Simulation summary

compound & space group & case & method & remark & result & measured \\
\hline
Ho₂CN₂O₂ & P-3m1, trigonal & - & HSE06 & - & theoretical VBM–CBM gap 5.08 eV & - \\
ordered Pt₅Se₀.₅S₃.₅ & P1, triclinic & - & r2SCAN+rVV10 & - & density of states within about 0.4 eV of the Fermi energy 0.289 states/eV per atom & - \\
COS & R3m, rhombohedral & - & HSE06+D3 & - & CBM effective mass 1.48 m_e & - \\
Cu2HgSiS2TeSe & P1 & -1.5% biaxial strain in the (001) plane & optPBE-vdW & doubtful & hole effective mass (harmonic mean over directions) 0.673 m_e & - \\
CrNbF₆ & P4/mmm, tetragonal & spins ferromagnetic & optB88-vdW & doubtful: the cell isn't fully relaxed & enthalpy of formation -2.83 eV per atom & - \\
ReO3-type WO₃ & - & +1.5% shear strain between [110] and [001] & r²SCAN & - & theoretical VBM–CBM gap 0.91 eV & unstrained WO3 (P21/c): band gap = 2.7 eV (indirect) \\
Ba₄P₂S & Fd-3m, cubic & - & HSE06 & - & theoretical lowest direct bandgap 1.804 eV & - \\
Ru2Al3 & I4/mmm & at 5 GPa & BEEF-vdW & - & density of states within about 0.2 eV of the Fermi energy 0.254 states/eV per atom & - \\
AgPb2As3 & Cc & - & r²SCAN & - & avg. NN distance at the Pb site (4 neighbors) 2.754 Å & - \\
KVO₂ & C2/m, monoclinic & - & r²SCAN & - & magnetic moment per atom 0.00 Bohr magnetons per atom & - \\
LaLuO₃ & P3m1, trigonal & -0.8% biaxial strain in the (11-20) plane & r²SCAN & - & CBM effective mass 1.16 m_e & - \\
Rh4Ni & R-3m & - & rMS-RPBEl & - & density of states within about 0.2 eV of the Fermi energy 1.231 states/eV per atom; spin polarization near the Fermi level -10.45 %; largest single-site spin moment (m_max) 0.724 μB & - \\
Rb₂SnH₅F & I4mm, tetragonal & +2.25% uniaxial strain along [100] & r²SCAN & - & cell volume per atom 17.7 A^3/atom & - \\
HgBrI & Cmc21 & at 2 GPa & HSE06+D3 & - & theoretical lowest direct bandgap 2.869 eV; median optical excitation energy 6.606 eV & HgBrI (alloy, Cmc21) at ambient pressure: band gap = 2.7 eV (approximate absorption edge from UV-vis diffuse reflectance) \\
α-PbO2 & Pbcn & -0.8% uniaxial strain along [100] & r²SCAN & - & distance from Pb to its farthest first-shell neighbor 2.237 Å; mean transverse strain ε_trans 0.369 % & - \\
MnCoPtAl & F-43m, cubic & -1% biaxial strain in the (110) plane & TPSS & - & density of states within about 0.2 eV of the Fermi energy 0.204 states/eV per atom; mean carrier speed at the Fermi energy 7.801 10⁵ m/s; spin polarization near the Fermi level 95.33 %; largest single-site spin moment (m_max) 3.434 μB & - \\
LiIn₃P₂Te₂ & P-4m2, tetragonal & - & N12 & without LO-TO splitting & highest phonon wavenumber at q = 0 (without LO–TO splitting) 355 cm⁻¹ & - \\
CoIn₆ & P4/mmm, tetragonal & - & AM05 & - & density of states within about 0.2 eV of the Fermi energy 0.638 states/eV per atom & - \\
Ag₉Pd & P4/m, tetragonal & - & MVS & - & density of states within about 0.2 eV of the Fermi energy 0.243 states/eV per atom & - \\
Ru₂Ir₉Co & P4/mmm, tetragonal & - & LDA (VWN) & doubtful & magnetic moment per atom 0.02 Bohr magnetons per atom & - \\
NaGdRuH6 & F-43m & - & SevenNet-0 (machine-learned potential) & - & longitudinal wave speed c_L in a polycrystal 4.444 km/s; aggregate shear-wave velocity V_S 2.304 km/s; Θ_D (elastic) 358.0 K & - \\
Eu₂Zn₇Al & P-4m2, tetragonal & +2% uniaxial strain along [110] & GGA-PBEsol & - & length of lattice vector a 4.217 Å; c 10.50 Å; D_calc 7.015 g/cc; mean nearest-neighbour distance 2.630 Å; smallest first-neighbour distance of aluminum 2.549 Å; distance from Al to its farthest first-shell neighbor 2.549 Å & - \\
Ga₂Al₂B₃As₇ & R3m, rhombohedral & at 15 GPa & r²SCAN & - & length of lattice vector a 3.571 Å; c 63.07 Å; D_calc 5.366 g/cc; mean nearest-neighbour distance 2.156 Å; smallest first-neighbour distance of aluminum 2.279 Å; distance from Al to its farthest first-shell neighbor 2.358 Å & - \\
Sc₄P₃Bi & Pm-3m, cubic & - & MACE-MPA-0 (machine-learned potential) & - & longitudinal wave speed c_L in a polycrystal 5.742 km/s; aggregate shear-wave velocity V_S 3.395 km/s; Θ_D (elastic) 406.4 K & - \\
YRuZn₄ & F-43m, cubic & - & r²SCAN & - & enthalpy of formation -0.33 eV per atom & - \\
Ni₁₀AlGaAs₂ & I4/mmm, tetragonal & - & r²SCAN & - & cell volume per atom 11.9 A^3/atom & - \\
DyCu₂Pb₂ & I4/mmm, tetragonal & - & PET-OMat-S (machine-learned potential) & - & lowest zone-center optical phonon frequency (negative if imaginary) -52.35 cm⁻¹ & - \\
MgMnSe₂ & P4/mmm, tetragonal & at 10 GPa & LDA & not the ground state & density of states within about 0.4 eV of the Fermi energy 0.491 states/eV per atom; spin polarization near the Fermi level -39.80 %; largest single-site spin moment (m_max) 3.522 μB; MAE (positive for easy axis) -0.001 meV/atom; MCA energy density (+ easy axis, − easy plane) -0.013 MJ/m³; orbital part of the moment on the most strongly magnetic element 0.036 μB & - \\
Cs₂CuTe₂ & C2/m, monoclinic & - & MACE-MPA-0 (machine-learned potential) & - & incompressibility 21 GPa & - \\
Mg₂ZrSnN₄ & P2/m, monoclinic & - & GLLB-SC & - & theoretical lowest direct bandgap 3.120 eV & - \\
BaLa₂MnS₅ & I4/mcm, tetragonal & spins alternating (101) planes & PBE0 & - & theoretical lowest direct bandgap 3.034 eV; largest single-site spin moment (m_max) 4.322 μB & BaLa2MnS5 (I4/mcm): ordered moment = 4.21 μB (for Mn, at 7 K, by neutron diffraction, on a powder) \\
Ni6BBi2 & Fm-3m & - & rev-vdW-DF2 & - & density of states within about 0.2 eV of the Fermi energy 0.919 states/eV per atom & - \\